First-principles data

HfTaCu (P4/nmm) by DFT-PBEsol -> formation energy per atom -0.08 eV per atom
TaNb3 (#129) by DFT-PBEsol (remark: without LO-TO splitting) -> highest optical phonon frequency at Γ 218 cm^-1
NiTi (P21/m) by DFT-HSE06 -> computed band gap 0.00 eV [measured: band gap 0 eV (martensite, metallic, no gap)]
Ga4AlAs2P3 (Imm2) by DFT-PBEsol -> polycrystalline longitudinal elastic wave velocity v_l 5.747 km/s, S-wave velocity of the polycrystalline material 3.325 km/s, θ_D^el 397.4 K
chalcopyrite silver gallium telluride, under biaxial strain of +1.5% in the (110) plane by DFT-r2SCAN -> mean atomic volume 31.2 Å3/atom [measured: unstrained AgGaTe2 (I-42d): volume 29.51 Å³/atom (diffraction)]
WFe (#65) by DFT-PBEsol -> average DOS within approximately ±0.2 eV of the Fermi level 1.151 states/eV per atom
Rb2LiSb (#216) by rev-vdW-DF2 -> computed band gap 0.87 eV
LaOs2B2 (#70) by DFT-r2SCAN -> mean atomic volume 15.4 Å3/atom